Computed values

Task: estimate the r²SCAN+rVV10 result for C16H16Cl2O2Sn [Cc, monoclinic].
Answer: electron effective mass along a direction 10° from [100] 44 m_0 and electron effective mass along b 46 m_0

Q: What does r²SCAN+rVV10 give for Ge3SiTe4 [Pmn2_1, orthorhombic]?
A: The electron effective mass along b is 0.078 m_0, the electron effective mass along the a axis is 0.078 m_0 and the electron effective mass along the c axis is 0.76 m_0.

Task: estimate the DFT (r2SCAN) result for SrSn(PO4)2 [C2/m].
Answer: electron effective mass along b 0.50 m_0, electron effective mass along a direction 13° from [100] 0.78 m_0 and electron m* at 13° relative to the a–b plane normal 0.85 m_0

Task: estimate the r²SCAN+rVV10 result for RbIBrF [R3m].
Answer: electron effective mass in the ab plane 1.3 m_0 and electron effective mass along the c axis 0.37 m_0

Q: What does DFT (r2SCAN) give for copper indium sulfide (CuInS2) [Pnma, orthorhombic]?
A: The electron effective mass along the c axis is 0.11 m_0, the electron effective mass along the a axis is 0.12 m_0 and the electron effective mass along b is 0.12 m_0.
Experimentally, CuInS2 (I-42d) has an electron mass of 0.16 m_e.

Q: What does r²SCAN+U give for MgFeVMo3O14 [P2_1, monoclinic]?
A: The electron effective mass along b is 8.8 m_0 and the effective mass of electrons in the [101] direction is 15 m_0.

Q: What does DFT (r2SCAN) give for silver perrhenate (AgReO4) [Pmn2_1, orthorhombic]?
A: The electron effective mass along the c axis is 2.1 m_0, the electron effective mass along b is 2.1 m_0 and the electron effective mass along the a axis is 8.4 m_0.

Task: estimate the DFT (r2SCAN) result for BaBr2·H2O [Pnma].
Answer: electron effective mass along b 0.33 m_0, electron effective mass along the c axis 0.37 m_0 and electron effective mass along the a axis 0.39 m_0

Task: estimate the DFT (r2SCAN) result for K2AlH4F [P4/mmm, tetragonal].
Answer: electron effective mass in the ab plane 0.46 m_0 and electron effective mass along the c axis 0.90 m_0

Q: What does r²SCAN+rVV10 give for C22H18Cl4O4 [C2/m, monoclinic]?
A: The electron effective mass along b is 0.31 m_0 and the electron effective mass along the a axis is 5.7 m_0.

Task: estimate the r²SCAN+U result for Mg9V10O24 [P-1, triclinic].
Answer: electron effective mass along a direction 3° from [100] 2.1 m_0 and electron effective mass m* along a direction tilted 23° from the reciprocal axis b* 22 m_0

Q: What does r²SCAN+rVV10 give for CsPbHoCl6 [P312, trigonal]?
A: The electron effective mass in the ab plane is 2.7 m_0 and the electron effective mass along the c axis is 3.1 m_0.

Task: estimate the r²SCAN+rVV10 result for Rb3LuCl6 [R-3, rhombohedral].
Answer: electron effective mass in the ab plane 0.48 m_0 and electron effective mass along the c axis 0.54 m_0

Task: estimate the DFT (r2SCAN) result for Sr6CdSn(BO3)6 [R-3].
Answer: electron effective mass in the ab plane 0.63 m_0 and electron effective mass along the c axis 0.54 m_0

Q: What does r²SCAN+rVV10 give for AgCd2AlSe4 [I-42m, tetragonal]?
A: The electron effective mass in the ab plane is 0.14 m_0 and the electron effective mass along the c axis is 0.14 m_0.

Q: What does r²SCAN+rVV10 give for LiMgBrCl2 [P2_1/m, monoclinic]?
A: The electron effective mass along b is 0.32 m_0, the electron effective mass at 6° from the c axis is 0.42 m_0 and the electron effective mass at 6° from the normal to the bc plane is 0.45 m_0.